According to rev-vdW-DF2, ZnGeSb in P-3m1 has a density of states within about 0.2 eV of the Fermi energy of 0.211 states/eV per atom.

At the optPBE-vdW level, Mo4Ru3Ni3 in P3m1 (remark: doubtful: it includes the strain energy of another functional's geometry) shows a formation energy from the elements of 0.20 eV/atom.

At the DFT (PBEsol) level, tetragonal zirconium oxide (+1.5% shear, axes [001] and [110]) (remark: doubtful) shows a harmonic average of the effective mass of holes over crystal directions of 1.550 mₑ.

According to DFT (PBEsol), Ca2Ta2O7 (calcium pyrotantalate) in P2_1 has an average volume per atom of 12.7 Å³/atom. Measurements on Ca2Ta2O7 (Fd-3m) find a volume of 12.67 Å³/atom (diffraction).

At the LDA (VWN) level, HoSCl in Pmmn (at 8 GPa) shows a net spin moment of 1.33 μ_B/atom.

According to DFT (r2SCAN), TiAgZn2 in Fm-3m has a ρ_calc of 7.846 g/cm3, an avg. NN distance rNN of 2.700 Å, a unit cell dimension a of 6.236 Å and an average of the 8 shortest interatomic distances from the Ti site of 2.700 Å.

According to DFT (PBEsol), Ti3Nb4N7 in R-3m has a density of states within about 0.4 eV of the Fermi energy of 0.442 states/eV per atom.

At the SG4 level, ordered Ta4NbMo0.5W0.5 in I4/mmm shows a density of states within about 0.4 eV of the Fermi energy of 1.160 states/eV per atom.

According to DFT (r2SCAN), MgTiN2 in R-3m has a bulk modulus B of 218 GPa.

At the DFT (r2SCAN) level, Ti2W5 in C2/m shows a formation energy from the elements of -0.03 eV/atom.

According to r2SCAN+D3(BJ), Ni2In-type calcium dihydride in P6_3/mmc (relaxed from Cmcm) has a calculated bandgap energy of 1.13 eV.

According to DFT (r2SCAN), AgLiIn2Te4 in Aem2 (remark: doubtful: it includes the strain energy of another functional's geometry) has a total-energy difference E − E(ordered I-4) of 33.01 meV/atom.

According to DFT (PBEsol), Co3Ge2Te2 in R-3m has a ρ_calc of 8.467 g/cm3, an avg. NN distance rNN of 2.506 Å, a unit cell dimension a of 5.202 Å, a lattice constant c of 14.49 Å and an average of the 3 shortest interatomic distances from the Te site of 2.419 Å.

According to BEEF-vdW, Mn4Pt2LiCu in C222 has a net spin moment of 0.02 μ_B/atom.

At the hybrid DFT (HSE06) level, Zr3In2Ga in P4/mmm (-0.75% uniaxial strain parallel to [100]) shows a calculated bandgap energy of 0.00 eV.

According to PET-OMAD-S (machine-learned potential), LiNbIrTl in F-43m has a lowest optical phonon frequency at Γ (imaginary shown as negative) of 145.8 cm^-1.

According to rev-vdW-DF2, 4Hc-tantalum(IV) selenide has a unit cell dimension a of 3.449 Å, a lattice constant c of 25.56 Å, a ρ_calc of 8.548 g/cm3 and an avg. NN distance rNN of 2.606 Å. In the lab, TaSe2 (P63mc) shows a = 3.436, c = 25.532 Å (4Hc). In the lab, TaSe2 (α) shows a density of 8.6 g/cm³.

At the hybrid DFT (HSE06) level, Rb6H4ClF in C2/m (cell parameters taken from K6H4ClF) shows a calculated direct gap Eg,dir of 4.502 eV.

According to DFT (PBEsol), ordered Ge0.5Si0.5O2 in I4_1md (+1.5% (001) biaxial strain) has a calculated bandgap energy of 2.86 eV.

According to OFR2, Hf5C4O in R-3m (remark: doubtful: it includes the strain energy of another functional's geometry) has a formation energy from the elements of -1.46 eV/atom.

According to DFT (LDA), Ti3SSe3Te2 in P3m1 has a density of states within about 0.2 eV of the Fermi energy of 0.403 states/eV per atom.

According to RS-DDH, ordered CsHgBrI1.5Cl0.5 in Pm has a calculated direct gap Eg,dir of 4.069 eV.

At the DD-RSH-CAM level, Sr5CaO6 in C2/m (-3% biaxial strain in the (010) plane) shows a calculated bandgap energy of 6.13 eV.

According to SevenNet-0 (machine-learned potential), PdNiInSb in P4mm has an average volume per atom of 18.6 Å³/atom.

According to DFT (r2SCAN), ordered NiGe0.5Si0.5 in Pmc2_1 (-0.8% uniaxial strain parallel to [100]) has an average volume per atom of 12.6 Å³/atom.

According to hybrid DFT (HSE06), Ir5Ni in Cmmm has a calculated bandgap energy of 0.00 eV.

At the DFT (r2SCAN) level, Mn5CoNi in R3m (+2% biaxial strain in the (0001) plane, other dimensions held) shows a density of states within about 0.2 eV of the Fermi energy of 1.409 states/eV per atom, an E_strain of 17.66 meV/atom and an average in-plane stress (tensile positive) of 12.85 GPa.

At the hybrid DFT (HSE06) level, Ta3B2 in P4/mbm shows a density of states within about 0.2 eV of the Fermi energy of 0.199 states/eV per atom.

According to DFT (r2SCAN), Co3Ag4Cu5 in P3m1 has a bulk modulus B of 141 GPa.

At the BLYP level, PbHg3S4 in P-43m shows a lowest optical phonon frequency at Γ (imaginary shown as negative) of 17.15 cm^-1 and a birefringence (ne − no) of 0.000.

At the BEEF-vdW level, Si4CSn3 in Cm (at 0.5 GPa) shows an average volume per atom of 22.3 Å³/atom.

At the MGGAC level, V2Ir3Zn in P4/mmm shows a density of states within about 0.4 eV of the Fermi energy of 0.812 states/eV per atom.